{"formula": "Ba2SnS4", "sg": "P21/c, No. 14", "xc": "DFT (r2SCAN)", "volume [Å³/atom]": 29.4, "measured": "Ba2SnS4 (Pna21): volume 29.54 Å³/atom (diffraction)"}
{"formula": "In4BiTe2", "sg": "I41/amd, No. 141", "xc": "r2SCAN+rVV10", "volume [Å³/atom]": 32.4}
{"formula": "HfTi3CN3", "sg": "Pm-3m", "xc": "DFT (r2SCAN)", "volume [Å³/atom]": 10.2}
{"formula": "Pd5AgSi", "sg": "P4/mmm", "xc": "r2SCAN+rVV10", "volume [Å³/atom]": 15.2}
{"formula": "PrYMg6", "sg": "R-3m, No. 166", "xc": "DFT (r2SCAN)", "volume [Å³/atom]": 25.1}
{"formula": "MnRh2Te4", "sg": "C2/m", "xc": "r2SCAN+rVV10", "volume [Å³/atom]": 24.1}
{"formula": "Cu17Sn2", "sg": "R-3m, No. 166", "xc": "DFT (r2SCAN)", "volume [Å³/atom]": 13.0}
{"formula": "PdAg", "sg": "P4/nmm, No. 129", "xc": "DFT (r2SCAN)", "volume [Å³/atom]": 16.0}
{"formula": "AgGeAsSe", "sg": "R3m, No. 160", "xc": "r2SCAN+rVV10", "volume [Å³/atom]": 24.4}
{"formula": "SnTe", "sg": "Cmcm, No. 63", "xc": "optB86b-vdW", "volume [Å³/atom]": 31.6, "measured": "SnTe (Fm-3m): volume 31.55 Å³/atom (diffraction)"}
{"formula": "RbSbSe2", "sg": "C2/c", "xc": "r2SCANh", "volume [Å³/atom]": 36.9}
{"formula": "MnFe5Ga4", "sg": "Pmmm", "xc": "DFT (r2SCAN)", "volume [Å³/atom]": 12.9}
{"formula": "SrCuSF", "sg": "P4/nmm", "xc": "DFT (r2SCAN)", "volume [Å³/atom]": 16.8, "measured": "volume 16.94 Å³/atom (diffraction)"}
{"formula": "CaLa2B10O19", "sg": "C2, No. 5", "xc": "DFT (r2SCAN)", "volume [Å³/atom]": 10.3, "measured": "volume 10.33 Å³/atom (diffraction)"}
{"formula": "CoPSe", "sg": "Pbca, No. 61", "xc": "DFT-PBEsol", "volume [Å³/atom]": 14.2}
{"formula": "SrYCuS3", "sg": "Pnma, No. 62", "xc": "DFT (r2SCAN)", "volume [Å³/atom]": 21.8}
{"formula": "Rh2HfIn", "sg": "I4/mmm, No. 139", "xc": "DFT (r2SCAN)", "volume [Å³/atom]": 16.6}
{"formula": "La3AlSn3", "sg": "C2/m, No. 12", "xc": "DFT (r2SCAN)", "volume [Å³/atom]": 29.6}
{"formula": "BaMn8O16", "sg": "P2/c, No. 13", "xc": "r2SCAN+U", "volume [Å³/atom]": 11.2}
{"formula": "VMn", "sg": "Pm-3m", "case": "no spin", "xc": "DFT (r2SCAN)", "volume [Å³/atom]": 11.6, "measured": "VMn (Pm-3m): volume 12.19 Å³/atom (diffraction)"}
{"formula": "V3Cr3Si2", "sg": "R32, No. 155", "xc": "DFT (r2SCAN)", "volume [Å³/atom]": 11.9}
{"formula": "Rh2Pd3", "sg": "R-3m, No. 166", "xc": "DFT (r2SCAN)", "volume [Å³/atom]": 14.4}
{"formula": "Ag4Zn3Al2", "sg": "P-1, No. 2", "xc": "DFT (r2SCAN)", "volume [Å³/atom]": 15.7}
{"formula": "Zr32C31", "sg": "Pm-3m, No. 221", "case": "no spin", "xc": "DFT (r2SCAN)", "volume [Å³/atom]": 13.3}
{"formula": "MgMnAlS4", "sg": "Imma", "xc": "DFT (r2SCAN)", "volume [Å³/atom]": 19.1}
{"formula": "Ca3N2", "sg": "Ia-3, No. 206", "xc": "DFT (r2SCAN)", "volume [Å³/atom]": 18.5}
{"formula": "Sb4As2Se3", "sg": "C2/m, No. 12", "xc": "r2SCAN+rVV10", "volume [Å³/atom]": 27.7}
{"formula": "Ba24W7O42(SO6)", "sg": "Fm-3m, No. 225", "xc": "DFT (r2SCAN)", "volume [Å³/atom]": 17.0}
{"formula": "CeRuAl", "sg": "Pnma, No. 62", "xc": "DFT (r2SCAN)", "volume [Å³/atom]": 19.4}
{"formula": "Ag2CuSbTe4", "sg": "I-42m", "xc": "DFT (r2SCAN)", "volume [Å³/atom]": 31.3}
{"formula": "SnBi2Se", "sg": "R-3m, No. 166", "xc": "r2SCAN+rVV10", "volume [Å³/atom]": 29.4}
{"formula": "CeNiRu2B2", "sg": "Cmmm, No. 65", "xc": "DFT (r2SCAN)", "volume [Å³/atom]": 12.5}